## B20 RuSi, ε_[110] = +1%, uniaxial
TPSSh results
calculated minimum direct band gap: 0.740 eV
lab value: unstrained RuSi (P213): band gap 0.31 eV (activated resistivity)

## α-V2O5 (space group Pmmn)
rVV10 results
ΔHf: -2.44 eV atom⁻¹
lab value: formation enthalpy -373 kcal/mol (298 K)

## CdZn2SSe2 (space group Cm, No. 8)
AM05 results
CBM effective mass: 0.10 m_e

## Sn2Si7C (space group R3m)
LDA results
average volume per atom: 19.8 Å3/atom